MACE-MPA-0 (machine-learned potential) run on Ge2S3Se in Imm2 finished: lowest optical phonon at the zone centre (negative if imaginary) = 77.14 cm⁻¹
r²SCAN+rVV10 run on Mn4N in Pm-3m (remark: doubtful) finished: volume = 12.5 Å³ per atom; vs observed: volume 11.57 Å³/atom (diffraction)
GFN1-xTB (tight binding) run on RuCo3Si8 in Cmmm, -0.75% biaxial strain in the (001) plane finished: energy relative to the unstrained cell = 0.924 meV/atom, mean in-plane stress, positive in tension = -1.373 GPa
PBE run on BiSb3Te6, freestanding sheet finished: electron affinity = 4.41 eV